Computed values

## InN₂Sc (No. 115)
DFT-PBE results
electron effective mass: 0.26 m_0

## zinc-blende SZn (No. 216), at 5 gigapascals
DFT-PBEsol results
electron effective mass: 0.18 m_0
expt.: SZn (cubic, F-43m) at ambient pressure: electron mass = 0.34 m_e

## CaF₆Si (No. 225)
DFT-PBEsol results
electron effective mass: 0.62 m_0

## TeZn (No. 216)
DFT-PBEsol results
electron effective mass: 0.09 m_0
expt.: electron mass = 0.124 m_e

## rock-salt NaBr (Fm-3m), -1.5% biaxial strain in the (110) plane
DFT (LDA) results
electron effective mass: 0.30 m_0

## anatase (O₂Ti), (001)-plane biaxial strain: -1%
DFT-PBEsol results
electron effective mass: 0.57 m_0
expt.: unstrained O2Ti (anatase, I41/amd): electron mass = 1 m_e (single crystal)

## tetragonal GeO₂, at 4 gigapascals
DFT-PBEsol results
electron effective mass: 0.24 m_0

## HfSiO4 (I41/amd)
GLLB-SC results
remark: doubtful
electron effective mass: 2.26 m_0

## cubic perovskite Br₃CdCs (No. 221)
DFT-PBEsol results
electron effective mass: 0.14 m_0

## MgO₂Zn (No. 115)
DFT-PBEsol results
electron effective mass: 0.26 m_0

## Al₂AsGaP₂ (No. 156), using the InAl₂P₂As cell parameters
rSCAN results
remark: doubtful
electron effective mass: 0.36 m_0

## Ga2AlAs2Sb (I-4m2)
DFT-PBEsol results
remark: doubtful: the gap is so narrow that the bands may be inverted
electron effective mass: 0.03 m_0

## cubic F₃RbZn, using the KZnF₃ cell parameters
DFT-PBE results
electron effective mass: 0.43 m_0

## zinc-blende AlP (No. 216), +1% strain applied along the [001] axis
GLLB-SC results
electron effective mass: 0.33 m_0

## Al₂BP₃ (No. 119), +1% strain along [100], no Poisson relaxation
optB86b-vdW results
electron effective mass: 0.34 m_0

## wurtzite AlN (No. 186), +2% (0001) biaxial strain, out-of-plane dimension fixed
DFT (LDA) results
electron effective mass: 0.31 m_0

## hexagonal diamond Si, at 4 gigapascals
DFT-PBEsol results
remark: doubtful: the gap is so narrow that the bands may be inverted
electron effective mass: 0.26 m_0
expt.: Si (phase not stated) at ambient pressure: electron mass = 0.19 m_e (lowest value of the anisotropic mass)

## otavite (CdCO3) (R-3c)
DFT-PBE results
electron effective mass: 0.57 m_0

## Cu2AlInTe4 (I-4)
DFT-PBEsol results
electron effective mass: 0.06 m_0

## HfSn3O8 (Immm)
DFT-PBEsol results
electron effective mass: 0.26 m_0

## zinc-blende CdSe (F-43m)
WC results
electron effective mass: 0.04 m_0
expt.: CdSe (F-43m): electron mass = 0.119 m_e (film, doped, 10.5 nm, 4.2 K, cyclotron resonance)

## O₄SiSn (No. 109)
DFT-r2SCAN results
electron effective mass: 0.30 m_0

## CaF2 (Fm-3m)
DFT-PBEsol results
electron effective mass: 0.55 m_0

## CuBr (P63mc), on the lattice of CuCl
DFT-PBE results
electron effective mass: 0.15 m_0
expt.: unstrained CuBr (zincblende, F-43m): electron mass = 0.2 m_e